Simulation summary

C15 Zn₂Hf in #227, biaxial ε∥ = +0.8%, (001) plane by PET-OMat-S (machine-learned potential) -> mean atomic volume 16.7 Å^3/atom; vs lab value: unstrained Zn2Hf (Fd-3m): volume = 16.34 Å³/atom (diffraction)
trigonal WZrN in #156 by GGA-PBEsol (remark: doubtful) -> phonon-limited basal-plane resistivity at 300 K 20.71 uOhm cm, e-ph resistivity at 300 K (I ∥ c) 15.84 uOhm cm, electron-phonon coupling parameter 0.420, electronic mean free path at T = 300 K 7.312 nm